We ran CHGNet 0.3.0 (machine-learned potential) on spinel MgGa2O4 in Fd-3m (at 1.5 GPa) and found that its cell volume per atom is 11 A^3/atom. When monoclinic ScBN₂ in Cm is calculated with DFT (r2SCAN), the mean density of states in a window of roughly ±0.4 eV centred on EF is 0.093 states/eV per atom. When rock-salt BaSe (ε_biax = +2.4% in the (001) plane, all other strains zero) is calculated with DFT (PBE), the lowest optical-branch frequency at the BZ center (negative for an imaginary mode) is 81.22 cm⁻¹. We ran DFT (r2SCAN) on tetragonal ordered CdSe₀.₅Te₀.₅ in P4̄m2 and found that its transverse elastic wave velocity in the polycrystal is 1.612 km/s and its elastic Debye temperature θD is 170.1 K. When PbGeP2 in I-42d is calculated with DFT (PBE), the cell volume per atom is 25 A^3/atom. We ran DFT (PBE) on hexagonal RhCo in P6̄m2 and found that its mean density of states in a window of roughly ±0.2 eV centred on EF is 1.072 states/eV per atom, its average band velocity magnitude at EF is 3.674 10⁵ m/s, its spin polarization near EF is -16.93 % and its maximum site-projected spin moment is 1.965 Bohr magnetons. We ran DFT (PBE) on hexagonal Mn₂AlAs₃ in P6̄m2 (lattice fixed to that of Sc₂AlAs₃) and found that its mean density of states in a window of roughly ±0.2 eV centred on EF is 0.572 states/eV per atom, its spin polarization near EF is 6.74 % and its maximum site-projected spin moment is 3.590 Bohr magnetons. We ran DFT (PBE) on Hf3W3Al2C4 in P-3m1 and found that its mass density is 12.09 g/cm3, its average nearest-neighbor distance ⟨dNN⟩ is 2.295 Å, its unit-cell edge length a is 3.133 Å, its c is 19.21 Å and its mean distance between the Hf site and its first-shell neighbors is 2.251 Å. We ran DFT (PBE) on cubic NiV₂ in Fm3̄m and found that its mean density of states in a window of roughly ±0.2 eV centred on EF is 1.790 states/eV per atom. Measurements on CrN (orthorhombic antiferromagnetic, Pnma) find an ordered moment of 2.36 μB (for Cr, neutron diffraction). We ran hybrid DFT (HSE06) on tetragonal CrN in I4/mmm and found that its maximum site-projected spin moment is 2.699 Bohr magnetons. Experimentally, unstrained ScMn6Ge6 (P6/mmm) has a volume of 14.33 Å³/atom (diffraction). When ScMn6Ge6 in P6/mmm (+2% uniaxial strain along [1-100]) is calculated with PET-OMat-S (machine-learned potential), the cell volume per atom is 14 A^3/atom. When trigonal SnGeSi₄ in P3m1 (uniaxial strain ∥ [11̄00]: -1.5%) is calculated with DFT (PBE), the lowest optical-branch frequency at the BZ center (negative for an imaginary mode) is 59.25 cm⁻¹. We ran AM05 on cubic CaF₂ (+0.5% isotropic strain within the (111) plane) and found that its hole effective mass (harmonic mean over directions) is 1.957 mₑ, its strain energy is 0.100 meV per atom and its average in-plane stress (σxx + σyy)/2 (tensile > 0) is 0.619 GPa. We ran DFT (r2SCAN) on cubic ordered Mg₀.₇₅Zn₀.₂₅O in Pm3̄m (+1.5% [001]/[110] shear strain) and found that its electron band mass is 0.30 mₑ. When orthorhombic ordered CsAuI₁.₅Cl₁.₅ in Fmm2 is calculated with DFT (PBE), the electron band mass is 0.21 mₑ. When monoclinic FeAuB₈ in C2/m is calculated with DFT (PBEsol) (remark: doubtful), the mean density of states in a window of roughly ±0.2 eV centred on EF is 0.305 states/eV per atom. We ran DFT (LDA) on Ga3Al3As5Sb in P3m1 and found that its elastic tensor component C44 is 36.85 GPa, its Voigt-Reuss-Hill Poisson ratio ν_VRH is 0.256, its empirically estimated Vickers hardness is 6.123 GPa, its longitudinal acoustic velocity (polycrystalline average) is 5.130 km/s, its transverse elastic wave velocity in the polycrystal is 2.940 km/s and its elastic Debye temperature θD is 340.9 K. When cubic MgPtAgGa in F4̄3m is calculated with DFT (PBE), the cell volume per atom is 17 A^3/atom. When trigonal InPO₄ in P3₁21 is calculated with vdW-DF-cx, the electron band mass is 0.50 mₑ. We ran DFT (r2SCAN) on tetragonal SrHfSb₂S₂ in P4mm and found that its computed E_gap is 0.0 eV. When SrGaGeH in P3m1 (-1% biaxial strain in the (10-10) plane) is calculated with DFT (PBE), the c is 4.978 Å, the mass density is 4.924 g/cm3, the average nearest-neighbor distance ⟨dNN⟩ is 2.151 Å, the smallest first-neighbour distance of hydrogen is 1.798 Å, the largest H–ligand distance in the first coordination shell is 1.798 Å and the out-of-plane strain ε⊥ for the (101̄0) orientation is 0.466 %. When orthorhombic ordered AgIn₀.₅Al₀.₅Se₂ in Aem2 is calculated with DFT (PBEsol), the E_form is -0.4 eV per atom. When monoclinic Na₃AgH₄O₄ in Cm (uniaxial strain ∥ [010]: -1.5%) is calculated with DFT (PBEsol), the electron band mass is 0.41 mₑ. When tetragonal MgCo₄O₅ in I4̄ is calculated with DFT (PBEsol), the net spin moment is 1.2 μB per atom.